Calculated properties

## tetragonal Pb2SnTiO6 (No. 99), started as P4mm
DFT (PBEsol) results
volume: 13.2 Å^3/atom

## monoclinic Sr2HfSnO6 (No. 12), at 8 GPa
DFT (PBEsol) results
volume: 12.8 Å^3/atom

## trigonal ordered Cd0.75Zn0.25Se (No. 156)
DFT (PBE) results
volume: 27.9 Å^3/atom

## PbZrO3 (Amm2)
PET-OMat-S (machine-learned potential) results
volume: 15.0 Å^3/atom
experiment: volume 14.36 Å³/atom (diffraction)

## cubic BiF3, started as Fm-3m
PBE+D3(BJ) results
volume: 11.7 Å^3/atom
experiment: volume 12.10 Å³/atom (295 K, diffraction)

## monoclinic ordered Zr0.5Ti0.5Si2 (No. 12), -1% biaxial strain in the (010) plane
r2SCAN meta-GGA results
volume: 15.3 Å^3/atom

## NbV2Si6 (C222)
DFT (PBEsol) results
volume: 13.2 Å^3/atom

## rhombohedral ordered YPtAs0.5Sb0.5 (No. 160)
r²SCAN+rVV10 results
volume: 22.6 Å^3/atom

## orthorhombic Ta2O5 (No. 25)
PET-OMat-S (machine-learned potential) results
volume: 12.8 Å^3/atom
experiment: Ta2O5 (Pmmm): volume 12.73 Å³/atom (diffraction)

## MnFeCo2Ni4 (Pmm2)
DFT (PBE) results
volume: 11.2 Å^3/atom

## cubic ordered Ba0.5Sr0.5TiO3 (No. 225)
DFT (PBEsol) results
volume: 12.2 Å^3/atom

## orthorhombic PbBiO2Cl (No. 63)
PET-OMat-S (machine-learned potential) results
volume: 20.5 Å^3/atom
experiment: volume 19.49 Å³/atom (diffraction)